Simulation summary

Q: What does GW (G0W0 from LDA) give for cubic perovskite strontium zirconate?
A: The calculated band-gap energy is 5.06 eV.

Q: What does r2SCAN give for Ge9Si [I-4m2]?
A: The calculated band-gap energy is 0.54 eV.

Task: estimate the WC result for sodium lanthanum titanate [P4/mmm].
Answer: calculated band-gap energy 1.95 eV

Task: estimate the vdW-DF-C09 result for CuCo5Te8 [F-43m].
Answer: calculated band-gap energy 0.00 eV

Task: estimate the GFN1-xTB (tight binding) result for boron nitride [P-6m2].
Answer: calculated band-gap energy 3.97 eV
Experiment gives it an optical gap of 6.04 eV (deep-UV cryogenic micro-photoluminescence of the exciton).

Q: What does PBE give for BaSrBi [Imm2] ((100) in-plane biaxial strain of -3.6%, no out-of-plane cell relaxation)?
A: The calculated band-gap energy is 0.00 eV.

Task: estimate the PBE0@PBE result for aluminum monoxycarbide [P-6m2] (at 3 gigapascals).
Answer: calculated band-gap energy 3.73 eV

Task: estimate the HSE06@PBE result for PbSnS2 [R-3m] (on the lattice of PbSnSe2).
Answer: calculated band-gap energy 0.51 eV
Experimentally, unstrained PbSnS2 (Pnma) has an optical gap of 1.05 eV.

Q: What does PBE give for Ba2BiNbO6 [P4/mmm] (at 4 gigapascals)?
A: The calculated band-gap energy is 0.00 eV.
In the lab, Ba2BiNbO6 (double perovskite, R-3) shows a band gap of 2.8 eV (film, 300 K, UV-vis-NIR absorption).

Task: estimate the PBE result for B2 HfCo [Pm-3m] (on the lattice of HfRu).
Answer: calculated band-gap energy 0.00 eV

Task: estimate the PBEsol result for BaAl2ZrO6 [P4/mmm].
Answer: calculated band-gap energy 1.70 eV

Task: estimate the LDA result for lead titanate [R3m] (uniaxial strain ∥ [0001]: -2%).
Answer: calculated band-gap energy 1.93 eV

Task: estimate the HSE06@PBE result for silica [I41/amd] (at 8 gigapascals).
Answer: calculated band-gap energy 8.58 eV
Experimentally, SiO2 (phase not stated) at ambient pressure has a band gap of 9.0 eV (indirect).

Q: What does PBEsol give for NiAg [R-3m] (+3% biaxial strain in the (11-20) plane)?
A: The calculated band-gap energy is 0.00 eV.

Task: estimate the GLLB-SC result for Rb2SBr3I3 [R3m] (under +3% shear between [0001] and [1-100]).
Answer: calculated band-gap energy 1.40 eV

Q: What does PBE give for NaKNb2O6 [R3]?
A: The calculated band-gap energy is 2.25 eV.

Task: estimate the PBEsol result for Pt6GeSi2 [P-6] ((0001) biaxial strain, ε = +3%).
Answer: calculated band-gap energy 0.00 eV

Task: estimate the WC result for MnCoS [F-43m] (at 6 gigapascals).
Answer: calculated band-gap energy 0.00 eV

Q: What does HSE06 give for SiGe [Imm2]?
A: The calculated band-gap energy is 1.01 eV.
Measurements on Si0.5Ge0.5 (alloy, amorphous) find an optical gap of 1.45 eV (film, hydrogenated a-Si,Ge:H, about 50 at.% Ge, glow discharge, Tauc plot).

Q: What does PBE give for MoRu3 [Imm2] (uniaxial ε_[001] = +1.5%, ε⊥ = 0)?
A: The calculated band-gap energy is 0.00 eV.

Q: What does vdW-DF-cx give for Nb2AsP [Imm2] (under +1.5% shear between [010] and [100])?
A: The calculated band-gap energy is 0.00 eV.

Task: estimate the PBE0@PBE result for HfSnCl8 [P2].
Answer: calculated band-gap energy 4.50 eV

Task: estimate the HSE06@PBE result for GeSi2O6 [C2] (uniaxial ε_[001] = -2.4%, ε⊥ = 0).
Answer: calculated band-gap energy 6.53 eV

Task: estimate the PW91 result for α-AuTi3.
Answer: calculated band-gap energy 0.00 eV
When AuTi3 (A15, Pm-3n) is measured, the band gap is 0 eV (a metal, no gap).